Simulation summary

Compound	Space group	Case	Theory	Remark	Result	measured
Ga1 S1 Se1 Tl1	Fmmm, orthorhombic	-	DFT (PBEsol)	-	electron effective mass m* 0.32 m_e	-
Mo2 S6 W1	Cm, monoclinic	nanosheet, 2-layer stack	PBE+D3(BJ)	-	cleavage energy 0.56 J m-2	-
FeB-type TiSi	-	(100) face, slab thickness = 6.5 Å	DFT (LDA)	doubtful	density of electronic states g(E) within roughly 0.2 eV on either side of the Fermi level 0.615 states/eV per atom	-
chalcopyrite AgGaSe$_{2}$	-	(110) face, slab thickness = 6.3 Å	HSE06@PBE	-	calculated band gap 2.45 eV	bulk AgGaSe2 (I-42d): band gap = 1.83 eV
Ge1 Pd3 Pt1 Si3	Pm, monoclinic	-	DFT (PBEsol)	-	V/N 14.9 A^3/atom	-
Li6O2ClBr	P4/mmm	neutral Li vacancy (10-fold site), 30-atom cell	HSEsol	-	calculated maximum bandgap in the neighbourhood of the Fermi energy 5.038 eV; calculated energy gap between occupied and unoccupied states 0.155 eV; total spin magnetic moment of the cell 1 μB; maximum site-projected spin moment 0.366 μB	-
Al₂Ga₂GeO₁₀Si	P1	-	DFT (PBE)	doubtful	hole effective mass (harmonic mean over directions) 3.052 m_e	-
C1 Hf1 N2 Ti2	Imm2, orthorhombic	Mo$_\text{Ti}$ center (site 1 of 2), substituted fraction x = 1/10	DFT (PBEsol)	-	energy of substitution 2.46 eV	-
Al1 As3 B1 In1	Imm2, orthorhombic	(100) face, slab thickness = 5.7 Å	hybrid DFT (HSE06)	-	workfunction 4.55 eV	-
GaAlN2	R3m	(11-20) surface, 4.7 Å film	HSE06@PBE	-	electron affinity (EA) 3.62 eV	-
C1 Ga2 O1	P3m1, trigonal	neutral V$_\text{C}$ center, 36 atoms per supercell, pure elements as reference	PET-OMat-S (machine-learned potential)	-	defect formation enthalpy ΔH$_{f}$ -0.59 eV	-
A15 Nb$_{3}$Ga	Pm$\bar{3}$n, cubic	neutral V$_\text{Ga}$ center, calculated in a cell of 32 atoms	r²SCAN+SOC	-	density of electronic states g(E) within roughly 0.4 eV on either side of the Fermi level 1.182 states/eV per atom	-
Cd1 Sn1 Te2	R$\bar{3}$m, rhombohedral	neutral V$_\text{Te}$ center, calculated in a cell of 28 atoms	DFT (PBEsol)	-	average outward relaxation of the first-neighbor shell around the defect -0.116 Å; greatest distance moved by any host atom 0.936 Å	-
Al1 N1	-	(110) thin film, thickness ≈ 11 Å	DFT (r2SCAN)	-	electron affinity (EA) 2.71 eV	-
Mo1 N1 Ti1	I4$_{1}$md, tetragonal	(110) face, slab thickness = 5.9 Å	DFT (r2SCAN)	doubtful: it includes the strain energy of another functional's geometry	specific surface energy 2.86 J m-2	-
Ba2 Ca1 O6 Os1	Fm$\bar{3}$m, cubic	Rb$_\text{Ba}$ center, substituted fraction x = 1/8	DFT (PBEsol)	not the ground state; doubtful	density of electronic states g(E) within roughly 0.4 eV on either side of the Fermi level 0.451 states/eV per atom; degree of spin polarisation around E$_{F}$ 40.44 %	-
NaSb	P21/c	-	SevenNet-0 (machine-learned potential)	-	V/N 30.6 A^3/atom	volume = 29.80 Å³/atom (diffraction)
Bi4 Cl1 O4 P1	C2/m, monoclinic	-	MACE-MPA-0+D3(BJ) (machine-learned potential)	-	V/N 19.1 A^3/atom	-
alpha-quartz SiO2	P3221	B substituting for Si, 1 in 9	DFT (PBEsol)	-	cell parameter a 4.909 Å; unit-cell edge length c 5.359 Å; doped-site bond distance d$_{avg}$, averaged over the 4 nearest neighbours 1.466 Å; relative change in volume per atom -3.715 %	-
TiVGe2Si2	C2	(100) surface, 8.3 Å film	revPBE	-	calculated band gap 0.00 eV	-
ordered W$_{0.5}$Mo$_{0.5}$O$_{3}$	P4mm, tetragonal	-	HSE03	-	calculated maximum bandgap in the neighbourhood of the Fermi energy 0.867 eV; calculated energy gap between occupied and unoccupied states 0.867 eV	-
cubic KTaO$_{3}$	-	neutral V$_\text{Ta}$ center, 35 atoms per supercell, pure elements as reference	DFT (r2SCAN)	-	defect formation enthalpy ΔH$_{f}$ 19.60 eV	-
B1 Ni1 Pd1	Pmn2$_{1}$, orthorhombic	(100) face, slab thickness = 7.7 Å	DFT (PBE)	-	workfunction 4.98 eV	-
CuPt-ordered In$_{0.5}$Ga$_{0.5}$As	-	Zn$_\text{In}$ center, substituted fraction x = 1/7	MACE-MPA-0+D3(BJ) (machine-learned potential)	-	energy of substitution -0.12 eV	-
L11 NiCu	-	(10$\bar{1}$0) face, slab thickness = 5.0 Å	vdW-DF-C09	-	workfunction 4.80 eV	-
B19 MoIr	-	(110) face, slab thickness = 10.6 Å	DFT (PBE)	-	specific surface energy 3.03 J m-2	-
Cr1 Te1	-	(10$\bar{1}$0) thin film, thickness ≈ 10 Å	LDA (VWN)	-	net magnetization 1.79 μB per atom	-
Al4 Cu1 Ru1	R$\bar{3}$m, rhombohedral	(11$\bar{2}$0) face, slab thickness = 4.1 Å	MACE-MPA-0 (machine-learned potential)	-	specific surface energy 1.16 J m-2	-
ordered Cs$_{0.5}$K$_{0.5}$Ag$_{2}$Cl$_{2}$I$_{0.5}$Br$_{0.5}$	Pm, monoclinic	-	DFT (PBEsol)	-	average distance d$_{avg}$ from Cs to the 6 nearest atoms 3.483 Å; average distance d$_{avg}$ from K to the 6 nearest atoms 3.298 Å	-
Re1 W2	Fmmm, orthorhombic	(001) face, slab thickness = 13.2 Å	DFT (LDA)	-	workfunction 5.22 eV	-
Al3 As3 In3 P1 Sb2	P31m, trigonal	-	DFT (PBE)	-	heat of formation -0.27 eV atom⁻¹	-
covellite CuS	-	Sb$_\text{Cu}$ center (3-fold site), dopant: Sb, 16.7%	DFT (LDA)	doubtful: the cell's symmetry or starting geometry may have kept it from a lower structure	density of electronic states g(E) within roughly 0.4 eV on either side of the Fermi level 0.448 states/eV per atom	-